Compound, Symmetry, Method, Result, experimental value
IrPtSi, F-43m, PET-OMAD-S (machine-learned potential), shear modulus (Hill average) 87.55 GPa; Young's modulus (Hill average) 234.5 GPa; elastic constant C11 444.2 GPa; elastic constant C12 142.7 GPa; elastic constant C44 59.87 GPa; Poisson's ratio (Hill average) 0.339, -
ordered CaMg0.5Hg1.5O3, C2/m, MACE-MPA-0+D3(BJ) (machine-learned potential), shear modulus (Hill average) 19.99 GPa; Young's modulus (Hill average) 55.29 GPa; highest zone-centre vibration of the computed cell 658.0 cm⁻¹; energy of mixing from MgHgO2 and CaHgO2 in the R-3m structure 8.895 meV/atom; Poisson's ratio (Hill average) 0.383; longitudinal speed of sound in a polycrystal 3.893 km/s, -
YFeF6, Fm-3m, PET-OMat-S (machine-learned potential), shear modulus (Hill average) 36.47 GPa; Young's modulus (Hill average) 95.66 GPa; elastic constant C11 215.2 GPa; elastic constant C12 19.28 GPa; elastic constant C44 16.05 GPa; Poisson's ratio (Hill average) 0.311, -
In2SiS, P-4m2, LDA, shear modulus (Hill average) 25.39 GPa; Young's modulus (Hill average) 66.28 GPa; elastic constant C11 102.6 GPa; elastic constant C12 32.15 GPa; elastic constant C13 45.64 GPa; elastic constant C33 65.00 GPa, -
Pt12Co2Ni, I4/m, EAM (force field), shear modulus (Hill average) 76.30 GPa; Young's modulus (Hill average) 210.1 GPa; elastic constant C11 369.5 GPa; elastic constant C12 231.9 GPa; elastic constant C13 250.5 GPa; elastic constant C33 355.0 GPa, -
FeCo3Ni8, P-31m, PET-OMat-S (machine-learned potential), shear modulus (Hill average) 93.35 GPa; Young's modulus (Hill average) 239.3 GPa; elastic constant C11 320.5 GPa; elastic constant C12 136.3 GPa; elastic constant C13 92.70 GPa; elastic constant C33 360.6 GPa, -
W2Mo5, I4/mmm, GGA-PBEsol, shear modulus (Hill average) 134.4 GPa; Young's modulus (Hill average) 349.6 GPa; elastic constant C11 507.1 GPa; elastic constant C12 185.4 GPa; elastic constant C13 182.9 GPa; elastic constant C33 512.7 GPa, -
BaTaNO2, Imma, MACE-MPA-0 (machine-learned potential), shear modulus (Hill average) 104.7 GPa; Young's modulus (Hill average) 260.6 GPa; highest zone-centre vibration of the computed cell 875.5 cm⁻¹; Poisson's ratio (Hill average) 0.245; longitudinal speed of sound in a polycrystal 6.046 km/s; transverse speed of sound in a polycrystal 3.513 km/s, -
Ag2Al2SO3, C2, MACE-MPA-0 (machine-learned potential), shear modulus (Hill average) 25.09 GPa; Young's modulus (Hill average) 67.66 GPa; highest zone-centre vibration of the computed cell 820.8 cm⁻¹; Poisson's ratio (Hill average) 0.348; longitudinal speed of sound in a polycrystal 4.717 km/s; transverse speed of sound in a polycrystal 2.276 km/s, -
SrCa2As2P, Amm2, MACE-MPA-0 (machine-learned potential), shear modulus (Hill average) 28.13 GPa; Young's modulus (Hill average) 70.37 GPa; highest zone-centre vibration of the computed cell 301.9 cm⁻¹; energy of mixing from Ca3As2P and Sr3As2P in the P-62m structure 8.081 meV/atom; Poisson's ratio (Hill average) 0.251; longitudinal speed of sound in a polycrystal 4.872 km/s, -
ordered In0.8Ga0.2Te0.6Se0.4, R3m, GGA-PBEsol, shear modulus (Hill average) 18.43 GPa; Young's modulus (Hill average) 49.28 GPa; elastic constant C11 76.43 GPa; elastic constant C12 36.65 GPa; elastic constant C13 40.30 GPa; elastic constant C33 67.15 GPa, -
Rb2K2AuBr2Cl, P2/m, GGA-PBEsol, shear modulus (Hill average) 7.19 GPa; Young's modulus (Hill average) 18.51 GPa; highest zone-centre vibration of the computed cell 127.4 cm⁻¹; energy of mixing from Rb4AuBr2Cl and K4AuBr2Cl in the P2/m structure 4.150 meV/atom; Poisson's ratio (Hill average) 0.286; longitudinal speed of sound in a polycrystal 2.577 km/s, -
ZrSn2S2Se4, Cm, rVV10, shear modulus (Hill average) 16.31 GPa; Young's modulus (Hill average) 41.88 GPa; Poisson's ratio (Hill average) 0.284, -
ZnSe, Cmc21, Stillinger-Weber (force field), shear modulus (Hill average) 27.03 GPa; Young's modulus (Hill average) 70.91 GPa; Poisson's ratio (Hill average) 0.311; longitudinal speed of sound in a polycrystal 4.331 km/s; transverse speed of sound in a polycrystal 2.266 km/s; elastic Debye temperature 266.3 K, "ZnSe (F-43m): shear modulus 29.1 GPa, Young's modulus 71 GPa (polycrystal), longitudinal speed of sound 4.58 km/s, transverse speed of sound 2.46 km/s, Debye temperature 278.5 K (from elastic constants, ultrasonic elastic constants at low temperature); ZnSe (zinc blende, F-43m): Poisson's ratio 0.28"
BaSn2Ge2, I4/mmm, PET-OMat-S (machine-learned potential), shear modulus (Hill average) 6.26 GPa; Young's modulus (Hill average) 17.97 GPa; elastic constant C11 50.99 GPa; elastic constant C12 40.70 GPa; elastic constant C13 43.05 GPa; elastic constant C33 72.06 GPa, -
ScAl2In3N6, P31m, PET-MAD-S 1.6 (machine-learned potential), shear modulus (Hill average) 71.50 GPa; Young's modulus (Hill average) 187.1 GPa; highest zone-centre vibration of the computed cell 695.4 cm⁻¹; energy of mixing from AlInN2 and ScInN2 in the P3m1 structure -5.872 meV/atom; Poisson's ratio (Hill average) 0.308; longitudinal speed of sound in a polycrystal 6.911 km/s, -
TiRuO4, P21/c, MACE-MPA-0 (machine-learned potential), shear modulus (Hill average) 74.97 GPa; Young's modulus (Hill average) 201.8 GPa; Poisson's ratio (Hill average) 0.346; longitudinal speed of sound in a polycrystal 7.654 km/s; transverse speed of sound in a polycrystal 3.713 km/s; elastic Debye temperature 561.3 K, -
ordered Mg0.4Hg0.2Zn0.4Se, I-4m2, PET-MAD-S 1.6 (machine-learned potential), shear modulus (Hill average) 20.54 GPa; Young's modulus (Hill average) 54.48 GPa; elastic constant C11 85.05 GPa; elastic constant C12 26.12 GPa; elastic constant C13 43.97 GPa; elastic constant C33 71.51 GPa, -
V2MoB4, Immm, PET-OMat-S (machine-learned potential), shear modulus (Hill average) 198.4 GPa; Young's modulus (Hill average) 480.0 GPa; Poisson's ratio (Hill average) 0.209; longitudinal speed of sound in a polycrystal 9.193 km/s; transverse speed of sound in a polycrystal 5.573 km/s; elastic Debye temperature 883.1 K, -
Co2PtNi3, R-3m, EAM (force field), shear modulus (Hill average) 68.91 GPa; Young's modulus (Hill average) 185.4 GPa; elastic constant C11 295.1 GPa; elastic constant C12 168.6 GPa; elastic constant C13 132.3 GPa; elastic constant C33 344.9 GPa, -
MgBeSi2As4, I-4, PET-OMAD-S (machine-learned potential), shear modulus (Hill average) 36.65 GPa; Young's modulus (Hill average) 93.32 GPa; elastic constant C11 102.2 GPa; elastic constant C12 50.99 GPa; elastic constant C13 52.41 GPa; elastic constant C33 101.2 GPa, -
ordered Cs0.5Rb0.5VN2, F-43m, BEEF-vdW, shear modulus (Hill average) 41.56 GPa; Young's modulus (Hill average) 109.5 GPa; elastic constant C11 136.2 GPa; elastic constant C12 82.19 GPa; elastic constant C44 55.48 GPa; Poisson's ratio (Hill average) 0.318, -
ordered Ba0.5Sr0.5Al2O4, P1, SevenNet-0+D3(BJ) (machine-learned potential), shear modulus (Hill average) 40.13 GPa; Young's modulus (Hill average) 102.6 GPa; highest zone-centre vibration of the computed cell 905.5 cm⁻¹; Poisson's ratio (Hill average) 0.278; longitudinal speed of sound in a polycrystal 5.879 km/s; transverse speed of sound in a polycrystal 3.259 km/s, -
CrRh3Pt2, Cm, PET-OMat-S (machine-learned potential), shear modulus (Hill average) 98.37 GPa; Young's modulus (Hill average) 259.6 GPa; highest zone-centre vibration of the computed cell 250.0 cm⁻¹; Poisson's ratio (Hill average) 0.320; longitudinal speed of sound in a polycrystal 5.031 km/s; transverse speed of sound in a polycrystal 2.591 km/s, -
HfS2Br2, C2/m, PET-OMat-S+D3(BJ) (machine-learned potential), shear modulus (Hill average) 13.36 GPa; Young's modulus (Hill average) 33.54 GPa; Poisson's ratio (Hill average) 0.256, -
HfZr2S6, P-31m, LDA, shear modulus (Hill average) 33.77 GPa; Young's modulus (Hill average) 81.89 GPa; elastic constant C11 153.0 GPa; elastic constant C12 32.05 GPa; elastic constant C13 12.04 GPa; elastic constant C33 59.37 GPa, -
Ba2Ca2P2O, I4/mmm, SevenNet-0 (machine-learned potential), shear modulus (Hill average) 21.29 GPa; Young's modulus (Hill average) 55.93 GPa; elastic constant C11 91.56 GPa; elastic constant C12 42.25 GPa; elastic constant C13 30.49 GPa; elastic constant C33 68.43 GPa, -
Ca2Sc3Se6, C2/m, PET-MAD-S 1.6 (machine-learned potential), shear modulus (Hill average) 37.26 GPa; Young's modulus (Hill average) 89.97 GPa; Poisson's ratio (Hill average) 0.207; longitudinal speed of sound in a polycrystal 4.886 km/s; transverse speed of sound in a polycrystal 2.969 km/s; elastic Debye temperature 335.8 K, -
ordered Cd0.5Zn0.5Te, P3m1, GGA-PBEsol, shear modulus (Hill average) 17.43 GPa; Young's modulus (Hill average) 46.25 GPa; elastic constant C11 67.35 GPa; elastic constant C12 33.92 GPa; elastic constant C13 28.34 GPa; elastic constant C33 86.71 GPa, -
HfTiMn2Cu8Ga4, I4/mmm, PET-OMat-S (machine-learned potential), shear modulus (Hill average) 38.59 GPa; Young's modulus (Hill average) 104.9 GPa; highest zone-centre vibration of the computed cell 263.2 cm⁻¹; energy of mixing from TiMnCu4Ga2 and HfMnCu4Ga2 in the P4/mmm structure 0.908 meV/atom; Poisson's ratio (Hill average) 0.359, -
RbSrCl3, Pnma, PET-OMat-S (machine-learned potential), shear modulus (Hill average) 8.21 GPa; Young's modulus (Hill average) 21.57 GPa; Poisson's ratio (Hill average) 0.314; longitudinal speed of sound in a polycrystal 3.364 km/s; transverse speed of sound in a polycrystal 1.751 km/s; elastic Debye temperature 178.9 K, -
IrBiS, P213, PET-OMAD-S (machine-learned potential), shear modulus (Hill average) 78.24 GPa; Young's modulus (Hill average) 197.6 GPa; elastic constant C11 267.1 GPa; elastic constant C12 74.85 GPa; elastic constant C44 68.16 GPa; Poisson's ratio (Hill average) 0.263, -